First-principles data

When Ga1 Ge1 Pb1 (R-3m) is calculated with MACE-MPA-0 (machine-learned potential) (remark: without LO-TO splitting), the highest Γ-point phonon frequency is 214 cm⁻¹.
We ran PET-OMAD-S+D3(BJ) (machine-learned potential) on N1 O1 S2 (P-1) (at 2 GPa) (remark: without LO-TO splitting) and found that its highest Γ-point phonon frequency is 1137 cm⁻¹.
When HgGaSe (P-6m2) is calculated with DFT-PBEsol (remark: without LO-TO splitting), the highest Γ-point phonon frequency is 273 cm⁻¹.
When Hf2Ta3Pt (R-3m) is calculated with PET-OMat-S (machine-learned potential) (remark: without LO-TO splitting), the highest Γ-point phonon frequency is 244 cm⁻¹.
When In3Ga2P3Bi2 (R3m) (on the lattice of In3Ga2P3Sb2) is calculated with DFT-PBEsol (remark: without LO-TO splitting), the highest Γ-point phonon frequency is 346 cm⁻¹.
We ran DFT-PBEsol on Pb1 Sn1 Te2 (R3m) (+2.4% uniaxial strain along [1-100], other dimensions held) (remark: without LO-TO splitting) and found that its highest Γ-point phonon frequency is 126 cm⁻¹. Experiment gives unstrained Pb0.5Sn0.5Te (alloy, cubic rocksalt, Fm-3m) a highest zone-centre phonon of 29.04 cm⁻¹ (5 K, inelastic neutron scattering).
We ran N12 on F6 Li1 Rb2 Y1 (Fm-3m) (remark: without LO-TO splitting) and found that its highest Γ-point phonon frequency is 485 cm⁻¹.
We ran SevenNet-0 (machine-learned potential) on Hf2 N4 Ta1 Zr1 (P2/m) (remark: without LO-TO splitting) and found that its highest Γ-point phonon frequency is 478 cm⁻¹.